First-principles data

1. Mo3S2Te4 (No. 156): optPBE-vdW cell volume per atom 24.5 Å3/atom
2. Cs3SO4F (No. 140): PBEsol formation energy -2.12 eV/atom
3. Ag4SnSiS6 (No. 8), +4.5% shear strain between [100] and [010]: HSE06 calculated direct gap E_g,dir 1.105 eV, strain energy E_s 2.520 meV per atom, shearing stress 0.778 GPa
4. ScSb3Se6 (No. 166): HSE06 calculated bandgap energy 0.36 eV
5. titanium tritelluride (TiTe3) (No. 11): HSE06 calculated bandgap energy 0.00 eV
6. HgMgS2 (No. 160): GW (G₀W₀@PBEsol) calculated bandgap energy 1.46 eV
7. Cr3Si-type Nb3Rh: PET-OMat-S (machine-learned potential) cell volume per atom 17.3 Å3/atom [measured: volume = 16.73 Å³/atom (diffraction)]
8. V2Ru3Ir3 (No. 166), +1.8% shear strain between [0001] and [11-20]: HSE06 strain energy E_s 2.004 meV per atom, shearing stress 2.732 GPa
9. WLi6 (No. 225): PBEsol (remark: doubtful: a missing or small moment may come from starting with too little spin, or none) lowest ω_opt(Γ) (< 0 if imaginary) -183.9 cm^-1
10. Rh3Cu2Ag2 (Cmcm): LDA N(E) within ~0.4 eV of E_F 0.973 states/eV per atom, highest spin moment of any atom 0.001 μB
11. NiPd3Au3Al (No. 5): EAM (force field) (remark: doubtful: it relaxed to a cell whose proportions differ from the given one's by over 8%) relative energy E_rel (reference: C2/c ordering) -3.431 meV per atom
12. NbMo2S3Se3 (No. 156), +1% uniaxial strain along [1-100]: HSE06+D3(BJ) N(E) within ~0.2 eV of E_F 0.208 states/eV per atom